Calculated properties

rhombohedral indium monotelluride (InTe) (R3m) by DFT-HSE06 => volume 39.3 Å³/atom [experimental value: InTe (Fm-3m): volume = 29.22 Å³/atom (diffraction)]
epsilon carbide (Fe₃C) by DFT-r2SCAN => volume 10.2 Å³/atom [experimental value: Fe3C (Pnma): volume = 9.70 Å³/atom (300 K, diffraction)]
SrTiTa2S6 (P-31m) by DFT-r2SCAN => volume 22.4 Å³/atom
Na3PdC2 (P-31m) by DFT-r2SCAN => volume 21.9 Å³/atom
cubic zinc imide (ZnNH) (P2₁3) by r2SCAN+D4 => volume 11.4 Å³/atom
hexagonal YBe₂Al₃ (P6/mmm) by DFT-r2SCAN => volume 15.8 Å³/atom
monoclinic Ga₂ICl₇ (C2) by rev-vdW-DF2 => volume 30.1 Å³/atom
hexagonal Ba₃Sr₂Zn₂Ga₃Pb (P6̄m2) by DFT-r2SCAN => volume 30.4 Å³/atom